Calculated properties

crystal, symmetry, theory, remark, result, experiment
Cr2CAs, "R-3m, No. 166", r²SCAN, -, average volume of chromium atoms by Bader partitioning 9.1 Å³; average volume of carbon atoms by Bader partitioning 10.9 Å³; average volume of arsenic atoms by Bader partitioning 19.2 Å³, -
V2CuZn, "Pmma, No. 51", r²SCAN, -, "plasma energy 5.18 eV; root mean square (RMS) electron velocity on the Fermi surface 4.87 ×10⁵ m/s; ρ·λ 9.69 ×10⁻¹⁶ Ω m²; plasma frequency along the direction where it is lowest 4.21 eV; ω_p,max 5.84 eV; ρ_0λ along the best axis 7.40 ×10⁻¹⁶ Ω m²", -
KMo(SO4)2, P-3, r2SCAN+U, -, average volume of potassium atoms by Bader partitioning 20.6 Å³; average volume of molybdenum atoms by Bader partitioning 12.6 Å³; average volume of sulfur atoms by Bader partitioning 3.5 Å³; average volume of oxygen atoms by Bader partitioning 15.7 Å³, -
PaPuSe4, "P4/mmm, No. 123", r2SCAN+rVV10, -, Re ε_r at 633 nm wavelength 14; imaginary part of the dielectric function at 633 nm 12, -
TiVO4, "P21/c, No. 14", r2SCAN+U, -, bulk elastic modulus 250 GPa, -
C14H10Br2CoN2S2, "P2/c, No. 13", r2SCAN+rVV10 shifted to the HSE06 gap, -, refractive index for 589 nm light polarised at an angle of 15° to the a-axis 1.69; refractive index n for 589 nm light polarised at 38° to the c axis 1.96; refractive index n along [010] at λ = 589 nm 1.97, -
Ti2Ta3Ru, "P63/mmc, No. 194", r²SCAN, -, number of electrons in occupied 3d states per Ti atom 2.7; occupied Ti 3d band center relative to the Fermi level -1.12 eV; number of electrons in occupied 5d states per Ta atom 4.1; occupied Ta 5d band center relative to the Fermi level -2.05 eV; number of electrons in occupied 4d states per Ru atom 7.3; occupied Ru 4d band center relative to the Fermi level -3.11 eV, -
Rb4NpPu3O12, "I4/mmm, No. 139", r2SCAN+U, -, magnetic moment 0.0 Bohr magnetons per atom, -
CaLaFe2O6, Pmn21, r2SCAN+U, -, calcium electric field gradient (V_zz) -1.97 ×10²¹ V/m²; η_Q(Ca) 0.38; magnitude of e²qQ/h at the Ca site 1.95 MHz; highest zero-field quadrupole resonance frequency of the Ca nuclei 0.411 MHz; lanthanum electric field gradient (V_zz) -9.72 ×10²¹ V/m²; η_Q(La) 0.56, -
V2SnC, R-3m, r²SCAN, -, average V Bader charge 1.22 e; average Sn Bader charge -0.57 e; average C Bader charge -1.88 e, -
τ-Zr2Ni21B6, -, r²SCAN, -, volume per atom 10 Å³ per atom, volume = 10.35 Å³/atom (diffraction)
zirconium diselenide (ZrSe2), "I4/m, No. 87", r2SCAN+rVV10, elastically unstable, elastic stiffness constant C16 -10.9 GPa, -